Simulation summary

r2SCAN+rVV10 gives Ac<sub>2</sub>CuSbSe<sub>5</sub> (Pnma, no. 62) a B<sub>0</sub> of 58 GPa.

r2SCAN predicts that Al<sub>4</sub>Si<sub>3</sub>O<sub>12</sub> (C2/m, no. 12) has a B<sub>0</sub> of 235 GPa.

r2SCAN+rVV10 predicts that MgHg<sub>4</sub>Se<sub>5</sub> (I-4m2, no. 119) has a B<sub>0</sub> of 50 GPa.

r2SCAN+rVV10 predicts that HfNbO4 (Cmmm, orthorhombic) has a B<sub>0</sub> of 232 GPa.

r2SCAN predicts that CaScAsF<sub>2</sub> (P3m1, no. 156) has a B<sub>0</sub> of 79 GPa.

r2SCAN gives Al<sub>2</sub>GeO<sub>5</sub> (C2/c, no. 15) a B<sub>0</sub> of 236 GPa.

r2SCAN predicts that Ti4ON4 (I4/mmm) has a B<sub>0</sub> of 259 GPa.

r2SCAN predicts that Li2BC11 (Pmm2) has a B<sub>0</sub> of 151 GPa.

r2SCAN gives LiGe (I4<sub>1</sub>/amd, no. 141) a B<sub>0</sub> of 43 GPa.

r2SCAN gives Hf<sub>2</sub>Ti<sub>3</sub>GeO<sub>12</sub> (Pc, no. 7) a B<sub>0</sub> of 193 GPa.

r2SCAN gives GdYCu<sub>2</sub>O<sub>4</sub> (R-3m, no. 166) a B<sub>0</sub> of 125 GPa.

r2SCAN gives LiLuPt3Be13 (Imm2) a B<sub>0</sub> of 149 GPa.

r2SCAN predicts that Na2BaO (P4/nmm) has a B<sub>0</sub> of 18 GPa.

PBEsol gives CaMg (Pm-3m) a B<sub>0</sub> of 27 GPa.

r2SCAN gives Re<sub>3</sub>B (R-3c, no. 167) a B<sub>0</sub> of 359 GPa. In experiments on Re3B (Cmcm), the bulk modulus is 409 GPa (high-pressure X-ray diffraction).

r2SCAN+rVV10 gives Ag<sub>7</sub>TlSe (I4/mmm, no. 139) a B<sub>0</sub> of 67 GPa.

r2SCAN predicts that BeAs<sub>2</sub> (C2/c, no. 15) has a B<sub>0</sub> of 77 GPa.

PBEsol predicts that Sc<sub>3</sub>B<sub>3</sub>N (P-3m1, no. 164) has a B<sub>0</sub> of 161 GPa.

r2SCAN+rVV10 predicts that V<sub>2</sub>WO<sub>8</sub> (Cm, no. 8) has a B<sub>0</sub> of 114 GPa.

PBEsol gives Li<sub>2</sub>In<sub>3</sub>Ge<sub>3</sub> (I-4m2, no. 119) a B<sub>0</sub> of 47 GPa.

r2SCAN+U predicts that Cu<sub>3</sub>ScGa<sub>2</sub>O<sub>6</sub> (C2/m, no. 12) has a B<sub>0</sub> of 161 GPa.

r2SCAN predicts that BaFeO<sub>3</sub> (P6<sub>3</sub>/mmc, no. 194) has a B<sub>0</sub> of 128 GPa. Experimentally, BaFeO3 (Pm-3m) has a bulk modulus of 120 GPa (powder X-ray diffraction in a diamond-anvil cell to 50 GPa).

PBEsol gives Mg<sub>2</sub>Ni<sub>9</sub>Ge<sub>7</sub> (P-3m1, no. 164) a B<sub>0</sub> of 136 GPa.

r2SCAN gives Tl<sub>2</sub>Si<sub>2</sub>O<sub>5</sub> (Fm-3m, no. 225) a B<sub>0</sub> of 27 GPa.

r2SCAN+rVV10 predicts that Mg3TeSe2 (P63/mmc) has a B<sub>0</sub> of 61 GPa.

r2SCAN predicts that Mg<sub>3</sub>Ga<sub>9</sub>O<sub>16</sub> (P-4m2, no. 115) has a B<sub>0</sub> of 184 GPa.

r2SCAN predicts that Na<sub>2</sub>HgSnS<sub>4</sub> (I-4, no. 82) has a B<sub>0</sub> of 31 GPa.

r2SCAN predicts that Cs<sub>2</sub>HfO<sub>3</sub> (Cmcm, no. 63) has a B<sub>0</sub> of 48 GPa.

r2SCAN predicts that MgPtO<sub>3</sub> (C2/m, no. 12) has a B<sub>0</sub> of 156 GPa.

r2SCAN predicts that Be<sub>2</sub>AlF<sub>7</sub> (R-3, no. 148) has a B<sub>0</sub> of 28 GPa.

r2SCAN predicts that TaRe2Mn (Fm-3m) has a B<sub>0</sub> of 251 GPa.

r2SCAN+rVV10 predicts that Ga<sub>2</sub>Al<sub>7</sub>As<sub>9</sub> (P6<sub>3</sub>cm, no. 185) has a B<sub>0</sub> of 77 GPa.